At the r²SCAN level, MnZn2Ga [P4/mmm] shows a volume of 14 Å³ per atom.
At the r2SCAN+rVV10 level, MoHS [P2_1/m] shows a volume of 14 Å³ per atom.
According to r2SCAN+rVV10, Sr4BiSe2I [P2/m] has a volume of 35 Å³ per atom.
At the r²SCAN level, V4Ru5Ge [P4/mmm] shows a volume of 13 Å³ per atom.
At the r²SCAN level, MgMnPdPt [I-4m2] shows a volume of 15 Å³ per atom.
According to r²SCAN, YPd2Zn10 [Fmmm] has a volume of 16 Å³ per atom.
At the r2SCAN+U level, double perovskite Sr2NiReO6 shows a volume of 12 Å³ per atom. When Sr2NiReO6 (I4/m) is measured, the volume is 12.17 Å³/atom (diffraction).
According to r²SCAN, CsIrF6 [P-1] has a volume of 18 Å³ per atom.
According to r2SCAN+rVV10, Y5Ru2Te2 [Cmce] has a volume of 26 Å³ per atom.
According to r2SCAN+rVV10, K2Cr2USe6 [C2/m] has a volume of 27 Å³ per atom.
According to r2SCAN+rVV10, C16H17N5O2 [Cc] has a volume of 9 Å³ per atom.
According to r²SCAN, CaEu2OsO6 [P2_1/c] has a volume of 13 Å³ per atom.
According to r2SCAN+rVV10, SrPtSb-type BaPtAs has a volume of 26 Å³ per atom.
According to r²SCAN, HfPd5Sb [P4/mmm] has a volume of 17 Å³ per atom.
At the r²SCAN level, Sc2Rh4Pd2B [I4/mmm] shows a volume of 14 Å³ per atom.
According to r2SCAN+U+rVV10, RbVSbI6 [P312] has a volume of 43 Å³ per atom.
According to r2SCAN+U, NaMn2AcF8 [I-4] has a volume of 14 Å³ per atom.
At the r²SCAN level, V2CrZn [P4/mmm] shows a volume of 13 Å³ per atom.
At the r²SCAN level, SrPdGa3 [Cmcm] shows a volume of 20 Å³ per atom.
At the r2SCAN+U+rVV10 level, KSr3Cu4Cl12 [R32] shows a volume of 30 Å³ per atom.
At the r2SCAN+rVV10 level, Rb2PbSnBr6 [P2_1/c] shows a volume of 36 Å³ per atom.
According to r²SCAN, Cs3K2TlF6 [C2/m] has a volume of 23 Å³ per atom.
At the r2SCAN+rVV10 level, Sr2AgAuBi2 [P-6m2] shows a volume of 29 Å³ per atom.
According to r2SCAN+rVV10, CsIn3Cl8 [P-3m1] has a volume of 41 Å³ per atom.
At the r2SCAN+rVV10 level, KNbI3Cl3 [R3m] shows a volume of 39 Å³ per atom.
At the r²SCAN level, ZrTiZn2 [P4/mmm] shows a volume of 17 Å³ per atom.
At the r2SCAN+rVV10 level, Rb2Tl2S3 [C2/m] shows a volume of 34 Å³ per atom.
At the r²SCAN level, TiCr4Al [F-43m] shows a volume of 13 Å³ per atom.
According to r2SCAN+U, Rb4VF6 [R-3c] has a volume of 19 Å³ per atom.
At the r2SCAN+rVV10 level, IrBr2Cl [C2/m] shows a volume of 25 Å³ per atom.
At the r²SCAN level, ZrVCu [Amm2] shows a volume of 16 Å³ per atom.
At the r²SCAN level, KRuRhAs2 [I-4m2] shows a volume of 22 Å³ per atom.